{"compound": "cadmium(II) sulfate", "space_group": "Cmcm", "system": "same cell size and shape as CaSO₄", "method": "HSE06@PBE", "calculated smallest direct gap [eV]": 5.238}
{"compound": "Rb2GeS3", "space_group": "C2/m", "system": "-0.5% biaxial strain in the (100) plane", "method": "PBE0@PBE", "calculated smallest direct gap [eV]": 4.113}
{"compound": "AlYN₂", "space_group": "P4/mmm", "method": "HSE06 hybrid DFT", "calculated smallest direct gap [eV]": 1.544}
{"compound": "delafossite ScCuO2", "space_group": "R-3m", "system": "-1.2% uniaxial strain along [0001]", "method": "PBE0", "calculated smallest direct gap [eV]": 4.506, "expt.": "unstrained ScCuO2 (3-layer polytype, R-3m): optical gap 3.88 eV (powder, UV-vis absorption spectra)"}
{"compound": "Ga₂InAs₃", "space_group": "P3m1", "method": "r2SCAN meta-GGA", "calculated smallest direct gap [eV]": 0.283}
{"compound": "Zn₅MgSe₆", "space_group": "P3m1", "method": "DFT-LDA", "calculated smallest direct gap [eV]": 1.381}
{"compound": "SnGe3Si12", "space_group": "R3m", "method": "HSEsol", "calculated smallest direct gap [eV]": 0.983}
{"compound": "rhombohedral double perovskite TaBiBa₂O₆", "system": "(0001) biaxial strain, ε = -0.8%", "method": "r2SCAN meta-GGA", "calculated smallest direct gap [eV]": 2.946, "expt.": "TaBiBa2O6 (R-3): band gap 3.2 eV (film, 40 nm, optical absorption)"}
{"compound": "4H-carborundum", "system": "(0001) biaxial strain, ε = +1%", "method": "HSE06@PBE", "calculated smallest direct gap [eV]": 4.441, "expt.": "unstrained SiC (cubic, F-43m): smallest direct gap 6.0 eV (300 K)"}
{"compound": "caesium cadmium bromide", "space_group": "P6₃/mmc", "system": "under uniaxial strain of +2% in the [112̄0] direction", "method": "PW91", "calculated smallest direct gap [eV]": 2.903, "expt.": "unstrained CsCdBr3 (P63/mmc): optical gap 4.1 eV (experimental value quoted from earlier work)"}
{"compound": "ordered CaZr₀.₅Ti₀.₅O₃", "space_group": "Amm2", "system": "same cell size and shape as Pb₂ZrTiO₆", "method": "HSE06 hybrid DFT", "calculated smallest direct gap [eV]": 4.457}
{"compound": "HgK₂O₂", "space_group": "I4/mmm", "system": "under uniaxial strain of -1% in the [110] direction", "method": "HSE06@PBE", "calculated smallest direct gap [eV]": 3.787}
{"compound": "ordered AlP₀.₇₅As₀.₂₅", "space_group": "Cm", "method": "HSE06@PBE", "calculated smallest direct gap [eV]": 2.438}
{"compound": "ordered HfS₀.₅Se₁.₅", "space_group": "P3̄m1", "method": "LDA (VWN)", "remark": "doubtful: the gap is so narrow that the bands may be crossed or inverted", "calculated smallest direct gap [eV]": 1.058, "expt.": "HfS0.5Se1.5 (alloy, P-3m1): band gap 1.35 eV (300 K, optical absorption edge)"}
{"compound": "tetragonal PbTiO3", "space_group": "P4mm", "system": "+1.5% uniaxial strain along [110], other dimensions held", "method": "GGA-PBEsol", "calculated smallest direct gap [eV]": 2.754}
{"compound": "AlScLa₂O₆", "space_group": "R3̄", "system": "same cell size and shape as Y₂ScAlO₆", "method": "HSE03", "calculated smallest direct gap [eV]": 5.966}